First-principles data

formula  space group  system  functional  result  measured
Zn$_3$In(001) surface  Cmcm  8.4 Å thick film  v2-sregTM  density of states N(E) averaged over approximately E$_F$ ± 0.2 eV 0.320 states/eV per atom  -
In3GaN2As2  Cm  (010) surface, 9.6 Å film  GGA-PBEsol  theoretical E$_g$^dir 0.481 eV  -
CaTi$_2$Ir$_3$  P4/mmm  neutral Ca monovacancy (V$_{Ca}$), supercell of 54 atoms  GGA-PBEsol  density of states N(E) averaged over approximately E$_F$ ± 0.4 eV 0.564 states/eV per atom  -
NpAl$_3$  Pm-3m  -  optPBE-vdW  maximum spin magnetic moment on a single atom 3.794 Bohr magnetons  ordered moment 1.3 μB (polycrystal, for Np, neutron diffraction and 237Np Mössbauer spectroscopy)
La$_4$Rh  I4$_1$/amd  Ca on the La site (Ca$_{La}$), substitution level 1/24  HSE06  substitution energy E$_{sub}$ 0.20 eV  -
Na$_5$HCl$_4$(100) surface  I4/mmm  7.8 Å thick film  HISS  theoretical electronic band gap 4.83 eV  -
In$_2$Ga$_2$P$_3$As  Amm2  neutral Ga monovacancy (V$_{Ga}$) (next to 4 P), 32-atom supercell, elemental reference states  GGA-PBEsol  E$_f$ 4.14 eV  -
Ca5Au2Sn  Fmmm  neutral Sn vacancy, 32-atom cell, from the pure elements  GGA-PBEsol  E$_f$ 2.18 eV  -